crystal	space group	case	experiment	theory	average volume per atom [Å³/atom]
rutile tin dioxide	-	at p = 12 GPa	SnO2 (P42/mnm) at ambient pressure: volume = 11.92 Å³/atom (diffraction)	rigid-ion Morse (force field)	11.4
titanium monosilicide	No. 225	-	-	LDA	15.6
BeZnS2	P3m1	+2% uniaxial strain along [0001]	-	PBEsol	16.9
MgCaS2	No. 123	-	-	PET-MAD-S 1.6 (machine-learned potential)	20.6